Computed values

In5PAs4 [R3m] by r2SCAN (remark: doubtful: the gap is so narrow that the bands may be inverted) → hole conductivity effective mass (directional harmonic mean) 0.049 m₀
ordered Sn0.125Si0.875C [Cm] by LDA → V/N 10.7 Å3/atom
LuMo2FeO8 (lutetium molybdenum iron oxide) [P1] by PBE+U → ΔH_f -2.41 eV/atom
Na6Se2O8FCl [Fm-3m] by MS2 (remark: doubtful: it includes the strain energy of another functional's geometry) → ΔH_f -1.68 eV/atom
MnFePt6 [P4/mmm] by PBE → ΔH_f -0.28 eV/atom
cubic perovskite NbBaO3 by PBEsol (remark: doubtful: two programs disagree under PBEsol) → VRH Poisson's ratio 0.281, longitudinal sound velocity v_l (polycrystalline) 6.791 km/s
LaLuO3 (lanthanum lutetium oxide) [R-3c] by PBE (remark: doubtful) → m_e* 5.22 m₀
intermetallic CoNiCu2 [Pmm2], +2% axial strain in the [100] direction by EAM (force field) → E_strain 2.282 meV atom⁻¹, longitudinal stress in uniaxial tension (+) or compression (−) 2.998 GPa
TaNbCo4 [F-43m] by r2SCAN → net magnetization 1.06 Bohr magnetons per atom
GeSnS2Se2, nanosheet by LDA → calculated minimum vertical band gap 0.562 eV
zircon-type LuPO4 [I41/amd], at 15 GPa by PBE+D3 → calculated minimum vertical band gap 6.601 eV; vs experimental value: LuPO4 (I41/amd) at ambient pressure: optical gap = 8.6 eV (host exciton creation energy)
Be2NiCo [Fm-3m] by PBEsol → V/N 8.5 Å3/atom
ZrBr4 (zirconium bromide) [P2/c], in the unit cell of ZrCl4 by rev-vdW-DF2 → calculated minimum vertical band gap 2.293 eV
fluorite-type CoSi2 by LDA → softest optical mode frequency at q = 0 (negative if unstable) 351.6 cm⁻¹
Mo2W2S7Se [Pm] by GFN1-xTB (tight binding) (remark: doubtful: it relaxed to a cell whose proportions differ from the given one's by over 8%) → B_0 57 GPa
Na2PtO2 (sodium platinum oxide) [Immm], biaxially strained by -2.4% in the (001) plane by TPSS → calculated minimum vertical band gap 2.012 eV
Pb2CGe [Cm], biaxially strained by -2% in the (100) plane by PBEsol (remark: doubtful) → density of electronic states g(E) within roughly 0.4 eV on either side of the Fermi level 0.327 states/eV per atom, E_strain 5.092 meV atom⁻¹
Zn3SSe2 [Cmc2_1], biaxially strained by -4.5% in the (100) plane by MACE-MPA-0 (machine-learned potential) → V/N 21.6 Å3/atom
CdSnHg2Se4 (cadmium tin mercury selenide) [Pmmm], in the unit cell of CdSnHg2S4 by r2SCAN → mean NN distance 2.767 Å, ⟨d⟩ from the Se site to its 6 NNs 2.785 Å
intermetallic Mn3Co3Sn2 [Amm2], biaxially strained by -1% in the (001) plane by PBE → unit-cell edge length a 4.282 Å, unit-cell parameter b 5.479 Å, unit-cell parameter c 9.330 Å, density 8.785 g/cm3, mean NN distance 2.531 Å, shortest center-to-vertex distance in the Co coordination polyhedron 2.454 Å
ordered Sn0.5Ge0.5 [Pmma], under 6 GPa pressure by PBEsol+D3(BJ) (remark: doubtful) → density of electronic states g(E) within roughly 0.2 eV on either side of the Fermi level 0.057 states/eV per atom
Y2IrNi [Fm-3m] by r2SCAN → density of electronic states g(E) within roughly 0.2 eV on either side of the Fermi level 0.529 states/eV per atom, avg. Fermi velocity v_F 6.192 10⁵ m/s
BiSrTe2F, nanosheet by PBEsol → ΔH_f -1.54 eV/atom
BiSbTe3, nanosheet, biaxial strain ε_∥ = +6% by LDA → E_strain 48.47 meV atom⁻¹, average in-plane stress (tensile positive) 3.667 N/m
TaNb2P3 (tantalum niobium phosphide) [Cc] by BLYP → ΔH_f -0.86 eV/atom
Ga12P6BiSb4As [Cm], in the unit cell of In12P6BiSb4As by LDA → density of electronic states g(E) within roughly 0.4 eV on either side of the Fermi level 0.133 states/eV per atom
LaYO3 (lanthanum yttrium oxide) [P3m1], uniaxially strained by +1.5% along [0001], zero transverse strain by PBEsol → m_e* 0.98 m₀
Ga8Se5S3 [Cm] by r2SCAN+D3(BJ) → shortest center-to-vertex distance in the S coordination polyhedron 2.336 Å, longest S–neighbour distance in the first coordination sphere 2.352 Å
ordered Hf0.75Ti0.25N [Pm-3m], biaxially strained by +3% in the (001) plane by SCAN → density of electronic states g(E) within roughly 0.2 eV on either side of the Fermi level 0.389 states/eV per atom
BaCu2PI [I4mm] by PBE → ΔH_f -0.67 eV/atom
tetragonal WSi2 [I4/mmm], -1% axial strain in the [100] direction by WC → calculated E_g 0.00 eV; vs experimental value: WSi2 (hexagonal, P6222): band gap = 0.4 eV (film, resistivity vs temperature)
intermetallic LaGa2 [P6/mmm] by PBEsol → density of electronic states g(E) within roughly 0.2 eV on either side of the Fermi level 0.552 states/eV per atom, avg. Fermi velocity v_F 4.572 10⁵ m/s